Compound  Space group  System  Functional  Remark  Result  measured
Si2GeC  Cm  (010) surface, 8.6 Å film  DFT-PBEsol  -  mean distance to the nearest neighbour 2.011 Å; distance between the film's outermost nuclei 8.442 Å; shortest distance between two atoms 1.799 Å  -
GeSi2N4  P21/m  (010) surface, 4.4 Å film  DFT-PBE  -  ionization potential 5.9 eV  -
SbIn2As3  P-6m2  neutral antimony on the arsenic site (next to 3 In and 3 Sb), vs. pure elements, 24 atoms/cell  MACE-MPA-0 (machine-learned potential)  -  defect formation energy 0.1 eV  -
FeLiAs  P4/nmm  (100)-oriented surface, 7.5 Å thick film  DFT (LDA)  doubtful  density of states within about 0.2 eV of the Fermi level 1.077 states/eV per atom  -
diamond cubic Si  Fd-3m  (111) surface, 9.5 Å film, hydrogen-capped  DFT-PBE  -  ionization potential 4.8 eV  -
Sb2PS2  C2/m  -  PET-OMAD-S (machine-learned potential)  -  shear modulus (Hill average) 24.88 GPa; Young's modulus (Hill average) 60.73 GPa; highest zone-centre vibration of the computed cell 423.3 cm⁻¹  -
21R-SiC  R3m  B substituting for C (site 1 of 7), 14.3% B  DFT-PBEsol  -  lattice constant a 3.089 Å; lattice constant c 54.14 Å; mean distance from the doped site to its 4 nearest neighbours 2.006 Å; change in volume per atom 2.875 %  -
AlGa4Sb5  Cm  neutral aluminum on the gallium site (site 1 of 2), 30 atoms per supercell  DFT-r2SCAN  -  mean outward shift of the defect site's first shell of neighbours 0.012 Å; largest shift of a host atom 0.013 Å  -
Ti2La2O7 pyrochlore  -  neutral titanium vacancy, vs. pure elements, 44 atoms/cell  DFT-PBEsol  -  defect formation energy 15.9 eV  -
InAgRb2Cl6 double perovskite  -  -  PBE+D3  doubtful: it includes the strain energy of another functional's geometry  energy of formation -1.6 eV per atom  -
Ta2SiC  P4/mmm  -  TPSS  -  calculated band gap 0.0 eV  -
GaIn2SbAs2  P3m1  neutral gallium on the indium site (site 1 of 4), 48 atoms per supercell  DFT-PBE  -  mean outward shift of the defect site's first shell of neighbours -0.127 Å; largest shift of a host atom 0.150 Å  -
PtSnS4  C2/m  nanosheet, 1L  DFT-HSE06  -  ionization potential 6.8 eV  -
Mo4S3Te5  Pm  neutral molybdenum self-interstitial, vs. pure elements, 24 atoms/cell  rev-vdW-DF2  -  defect formation energy 3.3 eV  -
SnZrN2Cl2  C2/m  nanosheet, number of layers: 2  DFT-PBE  -  ionization potential 7.0 eV  -
MgBeO2  P3m1  (11-20)-oriented surface, 9.1 Å thick film  DFT-PBEsol  doubtful: it includes the strain energy of another functional's geometry  surface energy 1.0 J/m²  -
Ag3Li  P63/mmc  -  DFT-r2SCAN  -  density of states within about 0.4 eV of the Fermi level 0.285 states/eV per atom  -
In3GaO6  R3  Ge substituting for Ga, 1 in 4  DFT-PBE  -  lattice constant a 5.468 Å; lattice constant c 14.47 Å; mean distance from the doped site to its 6 nearest neighbours 1.980 Å; change in volume per atom 0.698 %  -
NbCrO4  I-4m2  -  DFT-PBEsol  -  density of states within about 0.2 eV of the Fermi level 0.142 states/eV per atom; spin polarisation near the Fermi level 69.78 %; largest spin moment on one atom 2.316 μB  -
tungstenite (WS2)  P63/mmc  nanosheet, number of layers: 2  HSE06@PBE  -  electron affinity 3.6 eV  WS2 (R3m): electron affinity = 3.62 eV (film, 1 layer, inverse photoemission with UPS)
AlGaTi  I41md  neutral aluminum vacancy (next to 2 Al, 4 Ga and 6 Ti), 24 atoms per supercell  DFT-PBEsol  -  mean outward shift of the defect site's first shell of neighbours -0.041 Å; largest shift of a host atom 0.098 Å  -
C49 HfSi2  Cmcm  (001)-oriented surface, 7.3 Å thick film  DFT-PBE  doubtful: it includes the strain energy of another functional's geometry  surface energy 1.6 J/m²  -
Zr2TiHfO8  Fmm2  -  DFT-PBE  -  calculated widest gap near the Fermi level 3.377 eV; calculated gap between filled and empty levels 3.377 eV  -
RuB2  Pmmn  (100) surface, 5.7 Å film  r2SCAN+rVV10  -  work function 5.1 eV  -
Al2CuRu  Cmme  -  MACE-MPA-0 (machine-learned potential)  -  lowest optical phonon at the zone centre (negative if imaginary) 101.7 cm⁻¹  -
SnZrF6  P2/c  -  rev-vdW-DF2  -  lattice constant a 6.616 Å; lattice constant b 5.182 Å; lattice constant c 7.438 Å; density 4.890 g/cm³; mean distance to the nearest neighbour 2.103 Å; β of the conventional cell 120.4 °  a = 6.612, b = 5.25 Å (295 K, X-ray diffraction, on the paper's own axes); SnZrF6 (phase not stated): density = 4.21 g/cm³ (298 K)
Cu2ICl  P-4m2  -  B3PW91  -  calculated band gap 2.2 eV  -
FeMn  -  (101) thin film, roughly 8 Å in thickness, a {111} face of the cubic parent, outermost manganese substituted with palladium  DFT-PBE  doubtful  calculated band gap 0.0 eV  -
rutile-type SiO2  -  (100)-oriented surface, 18.9 Å thick film  DFT-PBEsol  -  surface energy 1.3 J/m²  SiO2 (phase not stated): mean surface energy = 0.287 J/m²
MgTe  P6422  neutral magnesium vacancy, 24 atoms per supercell  DFT (LDA)  doubtful  net spin moment of the cell 0.007 μB  -
Ni3Fe2Mn  P2/m  -  DFT-PBEsol  -  lattice constant a 4.318 Å; lattice constant b 2.463 Å; lattice constant c 6.081 Å; density 8.802 g/cm³; mean distance to the nearest neighbour 2.449 Å; β of the conventional cell 90.62 °  -
Ga-I  -  (010)-oriented surface, 7.6 Å thick film  r2SCAN+D3(BJ)  doubtful: it includes the strain energy of another functional's geometry  surface energy 1.2 J/m²  Ga (Cmce): mean surface energy = 0.77 J/m² (293 K)